First-principles data

Task: estimate the GGA-PBE result for Na3As-type Na$_3$Sb ((0001) biaxial strain, ε = +1.6%).
Answer: cell volume per atom 30.7 Å³ per atom
Experimentally, unstrained Na3Sb (P63/mmc) has a volume of 29.48 Å³/atom (diffraction).

Task: estimate the PET-OMat-S (machine-learned potential) result for Co1 Ge2 Ni3 Si2 in Pm, No. 6.
Answer: cell volume per atom 12.8 Å³ per atom

Q: What does rVV10 give for Cl2 Co1 in C2/m, No. 12?
A: The cell volume per atom is 20.8 Å³ per atom.
As measured, Cl2 Co1 (R-3m) has a volume of 21.09 Å³/atom (diffraction).

Task: estimate the TPSS result for Hf1 O5 W1 in Pmn2$_1$, No. 31 (pressurized to 4 GPa).
Answer: cell volume per atom 14.2 Å³ per atom

Q: What does PBE+D3(BJ) give for ScB2N3 in Cm?
A: The cell volume per atom is 8.5 Å³ per atom.

Q: What does EAM (force field) give for Co4 Mo1 Ti1 in F$\bar{4}$3m, No. 216 (+0.5% [111] uniaxial strain)?
A: The cell volume per atom is 13.1 Å³ per atom.

Q: What does GGA-PBEsol give for Au1 Cu2 Ni6 Sn3 in P$\bar{3}$m1, No. 164 ((0001) biaxial strain, ε = -1%)?
A: The cell volume per atom is 13.1 Å³ per atom.

Q: What does GGA-PBE give for Co7 Ge6 Zr4 in Im$\bar{3}$m, No. 229?
A: The cell volume per atom is 14.4 Å³ per atom.

Q: What does rev-vdW-DF2 give for CrNbS4 in P-6m2 (-1% biaxial strain in the (0001) plane) (remark: doubtful)?
A: The cell volume per atom is 17.6 Å³ per atom.

Task: estimate the SevenNet-l3i5 (machine-learned potential) result for Ge1 Mn3 in Pm$\bar{3}$n, No. 223.
Answer: cell volume per atom 12.1 Å³ per atom

Q: What does PBE+U give for Co2 K2 O7 Si2 in P$\bar{3}$1m, No. 162?
A: The cell volume per atom is 11.7 Å³ per atom.

Q: What does PBE+D3 give for α-quartz SiO2 in P3121?
A: The cell volume per atom is 12.3 Å³ per atom.
In experiments on SiO2 (P3121), the volume is 12.55 Å³/atom (diffraction).